* KLaRu₂O₆ (#121), biaxially strained by -1.5% in the (001) plane: LAK magnetization M 0.40 Bohr magnetons per atom
* MoSe₂ (molybdenum diselenide) (#205): PBEsol magnetization M 0.62 Bohr magnetons per atom
* Fe2NiSi (F-43m), at 15 GPa: PBEsol magnetization M 1.05 Bohr magnetons per atom; vs experiment: Fe2NiSi (inverse Heusler, Hg2CuTi type, F-43m) at ambient pressure: saturation moment per atom 1.025 μB (SQUID magnetometry)
* Mn₃CoSi₄ (#146), [0001] axis strained uniaxially by -3%: r2SCAN magnetization M 0.82 Bohr magnetons per atom
* MnMoP2 (P-6m2), at 3 GPa: HSE06 magnetization M 0.00 Bohr magnetons per atom
* Pd₂Co₂GeSi (#187), at the lattice parameters of Pd₂Ir₂GeSi: LDA magnetization M 0.14 Bohr magnetons per atom
* Ba₂La₂MnO₆ (#139): PW91 magnetization M 0.37 Bohr magnetons per atom
* SmGd (#194): LDA magnetization M 7.26 Bohr magnetons per atom
* rock salt cerium monotelluride: HSEsol magnetization M 0.53 Bohr magnetons per atom
* IrRhCo₂ (#166), +0.75% shear deformation between [0001] and [11̄00]: PBEsol magnetization M 0.99 Bohr magnetons per atom
* Mn₂NiO₃ (#164): PBEsol magnetization M 1.73 Bohr magnetons per atom
* NbMnGe (#189): PBE magnetization M 0.68 Bohr magnetons per atom
* Fe4CoPt3 (I4/mmm): PBE magnetization M 1.74 Bohr magnetons per atom
* ScCuCr₃O₈ (#186): PBE+U magnetization M 0.46 Bohr magnetons per atom
* IrMn (#12), +1.5% (001) biaxial strain, out-of-plane dimension fixed: PBEsol magnetization M 0.00 Bohr magnetons per atom
* NaMnO₂ (sodium manganese dioxide) (#2), +1% uniaxial deformation along [001], cell otherwise fixed: PBE magnetization M 0.00 Bohr magnetons per atom
* VSiCSn (#25): LDA (remark: not the ground state) magnetization M 0.20 Bohr magnetons per atom
* CoAg (#164): LDA magnetization M 0.82 Bohr magnetons per atom
* NaCrSi₃O₈ (#7): PBE+U magnetization M 0.23 Bohr magnetons per atom
* NiFe (#187): LAK magnetization M 1.76 Bohr magnetons per atom; vs experiment: NiFe (alloy, Fm-3m): saturation moment per atom 1.64 μB (magnetic induction)
* FeCr₂S₂Se₂ (#12), biaxially strained by -1.6% in the (001) plane: PBE magnetization M 0.30 Bohr magnetons per atom
* Mn3Co (P4/mmm), +3% biaxial strain in the (001) plane: PBE (remark: doubtful) magnetization M 1.46 Bohr magnetons per atom
* CsCl-type CoFe: LDA magnetization M 2.17 Bohr magnetons per atom; vs experiment: saturation moment per atom 2.42 μB (magnetization)
* Co₄MgGe (#187), P = 5 GPa: PBE (remark: doubtful) magnetization M 0.56 Bohr magnetons per atom